compound & space group & system & theory & remark & result & measured \\
\hline
Sc$_2$SbS & #160 & (11$\bar{2}$0) facet, 7.4 Å film & DFT-LDA & - & vacuum work function 4.13 eV & - \\
ScInGaAlO6 & R3 & - & MS0 & doubtful & directional harmonic mean hole mass ⟨1/m$_h$*⟩⁻¹ 2.106 mₑ & - \\
Ag$_5$Cu$_3$ & #99 & point defect Fe$_{\mathrm{Cu}}$ (site 1 of 3), 1 in 12 & DFT (PBEsol) & - & energy of substitution 0.94 eV & - \\
Sn$_2$PtS$_6$ & #12 & - & r²SCAN+D3(BJ) & - & directional harmonic mean hole mass ⟨1/m$_h$*⟩⁻¹ 0.846 mₑ & - \\
CdZn$_3$S$_3$Se & #156 & neutral point defect V$_{\mathrm{Se}}$, 32-atom cell, from the pure elements & DFT (PBEsol) & - & E$_f$ 1.23 eV & - \\
ZrAuCu$_4$ & #216 & - & LAK & doubtful: the average over energy may be far from the value at the Fermi level itself, and can even change the other way & density of states N(E) averaged over approximately E$_F$ ± 0.4 eV 0.426 states/eV per atom & - \\
VMo$_2$O$_8$ & #164 & - & r2SCAN meta-GGA & doubtful: it includes the strain energy of another functional's geometry & E$_f$ -2.22 eV/atom & - \\
Sc$_3$GaAl$_2$N$_6$ & #164 & neutral point defect Sc$_{\mathrm{Ga}}$, 48-atom cell, from the pure elements & DFT-LDA & doubtful: it includes the strain energy of another functional's geometry & E$_f$ -3.95 eV & - \\
Rh$_5$NiAl$_4$ & #123 & (110) facet, 4.2 Å film & DFT (PBEsol) & - & net spin moment 0.07 μB per atom & - \\
Ba$_4$P$_2$S & #141 & neutral point defect V$_{\mathrm{Ba}}$, 28-atom cell & r²SCAN+D3(BJ) & doubtful: differences from other cells or methods may come from unequal k-meshes, smearings or other settings & maximum spin magnetic moment on a single atom 0.548 μ_B & - \\
BSi$_2$P & #122 & (110) facet, 15.8 Å film & HSE06 hybrid DFT & - & electron affinity χ 4.81 eV & - \\
titanium monoselenide & #187 & (11$\bar{2}$0) facet, 8.4 Å film & HISS & - & computed band-gap energy 0.00 eV & - \\
LaSb2 & P21/c & - & DFT (PBEsol) & - & a-axis lattice constant 4.463 Å; b-axis lattice constant 7.272 Å; cell length c 11.46 Å; ρ 7.214 g/cm³; nearest-neighbor distance averaged over all atoms 3.009 Å; angle between the a and c axes of the conventional cell 108.7 deg & - \\
BaCuSi & #129 & - & HSE06 hybrid DFT & - & computed band-gap energy 0.00 eV & - \\
Zr$_6$MnSi$_2$ & #189 & - & r2SCAN meta-GGA & - & a-axis lattice constant 7.478 Å; cell length c 3.587 Å & - \\
zircon-type scandium vanadate & #141 & point defect Bi$_{\mathrm{Sc}}$, 1 in 6 & PBE0 & - & computed max. energy gap near E$_F$ 4.103 eV; computed ε(lowest unoccupied) − ε(highest occupied) 4.103 eV & undoped ScVO4 (I41/amd): optical gap 3.49 eV (77 K, lowest band of the luminescence excitation spectrum) \\
Ba$_3$YHf$_2$O$_9$ & #164 & neutral point defect V$_{\mathrm{Hf}}$, 30-atom cell & r2SCAN meta-GGA & - & average outward breathing displacement of the defect's nearest neighbours 0.107 Å; largest displacement of a host atom 0.379 Å & - \\
Sc$_5$Si$_2$Bi & #69 & - & r2SCAN meta-GGA & - & a-axis lattice constant 10.34 Å; b-axis lattice constant 10.34 Å; cell length c 12.75 Å & - \\
Co$_2$Al$_2$Ge & #164 & neutral point defect Ge$_{\mathrm{Al}}$, 30-atom cell, from the pure elements & DFT (PBEsol) & - & E$_f$ 0.16 eV & - \\
cubic perovskite BaMoO$_3$ & - & - & HSE06 hybrid DFT & - & density of states N(E) averaged over approximately E$_F$ ± 0.4 eV 0.299 states/eV per atom & - \\
BaYCo$_4$P$_4$ & #123 & (101) facet, 14.1 Å film & HISS & - & computed band-gap energy 0.00 eV & - \\
Hf$_3$Ru$_2$Ir & #123 & (110) facet, 9.2 Å film & r2SCAN meta-GGA & doubtful & vacuum work function 4.39 eV & - \\
antarcticite (CaH$_{12}$O$_6$Cl$_2$) & - & point defect N$_{\mathrm{O}}$ (3-fold site), 1 in 12 & TASK & - & net spin magnetisation per cell 0.999 μ_B; maximum spin magnetic moment on a single atom 0.697 μ_B & - \\
Pd$_4$Ni & #139 & - & PBEsol+DMFT & - & computed band-gap energy 0.00 eV & - \\